{"formula": "orthorhombic NiIr₅", "sg": "Amm2, orthorhombic", "case": "at 4 GPa", "xc": "MACE-MPA-0 (machine-learned potential)", "atomic volume [Å^3/atom]": 14}
{"formula": "tetragonal V₅Te₄", "sg": "I4/m, tetragonal", "xc": "DFT (r2SCAN)", "remark": "doubtful", "atomic volume [Å^3/atom]": 23}
{"formula": "tetragonal carbon dioxide (CO₂)", "sg": "P4₂/mnm, tetragonal", "case": "at 0.5 GPa", "xc": "r²SCAN+D3(BJ)", "remark": "doubtful: two programs disagree under rVV10", "atomic volume [Å^3/atom]": 13, "measured": "CO2 (Pa-3) at ambient pressure: volume 14.82 Å³/atom (150 K, diffraction)"}
{"formula": "cubic CuCoP", "sg": "F-43m, cubic", "xc": "PET-OMat-S (machine-learned potential)", "atomic volume [Å^3/atom]": 12}
{"formula": "orthorhombic PdVTa₄", "sg": "Amm2, orthorhombic", "case": "+3% uniaxial strain along [100]", "xc": "DFT (r2SCAN)", "atomic volume [Å^3/atom]": 17}
{"formula": "monoclinic In₄Fe₃", "sg": "C2/m, monoclinic", "case": "at 4 GPa", "xc": "DFT (PBEsol)", "atomic volume [Å^3/atom]": 17}
{"formula": "rhombohedral BiCd₂AcO₆", "sg": "R3, rhombohedral", "case": "R3 order with 71% unlike pairs", "xc": "DFT (PBEsol)", "atomic volume [Å^3/atom]": 15}
{"formula": "Au4In3Sn3Sb2", "sg": "R3m", "xc": "DFT (PBEsol)", "atomic volume [Å^3/atom]": 25}
{"formula": "CsRbNaAs", "sg": "P63mc", "case": "at 2 GPa", "xc": "PET-OMAD-S (machine-learned potential)", "atomic volume [Å^3/atom]": 33}
{"formula": "wurtzite-stannite copper zinc tin sulfide", "case": "at 12 GPa", "xc": "GAM", "atomic volume [Å^3/atom]": 18, "measured": "Cu2ZnSnS4 (I-4) at ambient pressure: volume 20.02 Å³/atom (293 K, diffraction)"}
{"formula": "orthorhombic Ag₃Ni₃Sc₅Mg", "sg": "Imm2, orthorhombic", "xc": "DFT (PBEsol)", "atomic volume [Å^3/atom]": 17}
{"formula": "TaIr3Ga2", "sg": "P4/mmm", "case": "at 5 GPa", "xc": "DFT (r2SCAN)", "atomic volume [Å^3/atom]": 14}
{"formula": "monoclinic Fe₂Ba₂LiN₃", "sg": "C2/c, monoclinic", "xc": "DFT (PBEsol)", "atomic volume [Å^3/atom]": 16}
{"formula": "orthorhombic Cu₂Ta", "sg": "Immm, orthorhombic", "xc": "DFT (PBEsol)", "atomic volume [Å^3/atom]": 14}
{"formula": "hexagonal Al₃RuNb₂", "sg": "P6₃/mmc, hexagonal", "xc": "PET-OMat-S (machine-learned potential)", "atomic volume [Å^3/atom]": 16}
{"formula": "tetragonal TaGeSb", "sg": "P4/nmm, tetragonal", "xc": "PET-OMat-S (machine-learned potential)", "atomic volume [Å^3/atom]": 19}
{"formula": "monoclinic GaCoLuO₄", "sg": "Cm, monoclinic", "case": "at 6 GPa", "xc": "DFT (PBEsol)", "atomic volume [Å^3/atom]": 11}
{"formula": "tetragonal Cd₂SeO", "sg": "P-4m2, tetragonal", "xc": "HISS", "atomic volume [Å^3/atom]": 21}
{"formula": "cubic NiPtBa₂S₆", "sg": "Fm-3m, cubic", "case": "at 1 GPa", "xc": "TM", "atomic volume [Å^3/atom]": 21}
{"formula": "Cs2RbNbOF5", "sg": "I4mm", "case": "-1% biaxial strain in the (100) plane", "xc": "DFT (r2SCAN)", "atomic volume [Å^3/atom]": 21}
{"formula": "orthorhombic Ga₆Ni₅Mn", "sg": "Immm, orthorhombic", "case": "-1% biaxial strain in the (001) plane", "xc": "PET-OMat-S (machine-learned potential)", "remark": "not the ground state", "atomic volume [Å^3/atom]": 12}
{"formula": "monoclinic ordered Hg₀.₅Zn₀.₅Se₀.₅Te₀.₅", "sg": "C2, monoclinic", "case": "P1 order with 50% unlike pairs", "xc": "DFT (PBEsol)", "atomic volume [Å^3/atom]": 28}
{"formula": "tetragonal Pd₄VW", "sg": "P4/mmm, tetragonal", "xc": "DFT (PBEsol)", "atomic volume [Å^3/atom]": 14}
{"formula": "normal spinel dimagnesium titanate", "xc": "TPSS", "atomic volume [Å^3/atom]": 11}
{"formula": "orthorhombic AlWO₄", "sg": "Cmmm, orthorhombic", "xc": "BEEF-vdW", "atomic volume [Å^3/atom]": 10, "measured": "AlWO4 (C2/m): volume 9.78 Å³/atom (diffraction)"}
{"formula": "monoclinic ordered KAl₀.₅In₀.₅Sb", "sg": "Cm, monoclinic", "xc": "hybrid DFT (HSE06)", "atomic volume [Å^3/atom]": 35}
{"formula": "CdZn6Se7", "sg": "R3m", "case": "+1.5% biaxial strain in the (0001) plane", "xc": "hybrid DFT (HSE06)", "atomic volume [Å^3/atom]": 24}
{"formula": "rhombohedral CrZn₃O₆", "sg": "R3, rhombohedral", "xc": "OFR2", "atomic volume [Å^3/atom]": 11}
{"formula": "rhombohedral BiCaSbB₂O₇", "sg": "R3, rhombohedral", "xc": "MACE-MPA-0 (machine-learned potential)", "atomic volume [Å^3/atom]": 13}
{"formula": "tetragonal Ga₈CoLa₂", "sg": "P4/mmm, tetragonal", "xc": "DFT (PBEsol)", "atomic volume [Å^3/atom]": 19}
{"formula": "triclinic C₉H₅F₃MoO₃", "sg": "P1, triclinic", "case": "at 8 GPa", "xc": "PET-OMat-S+D3(BJ) (machine-learned potential)", "atomic volume [Å^3/atom]": 9, "measured": "C9H5F3MoO3 (P1) at ambient pressure: volume 12.06 Å³/atom (123 K, diffraction)"}
{"formula": "tetragonal rubidium tetrafluoroaluminate (RbAlF₄)", "sg": "P4/mbm, tetragonal", "xc": "DFT (LDA)", "atomic volume [Å^3/atom]": 13, "measured": "volume 13.74 Å³/atom (diffraction)"}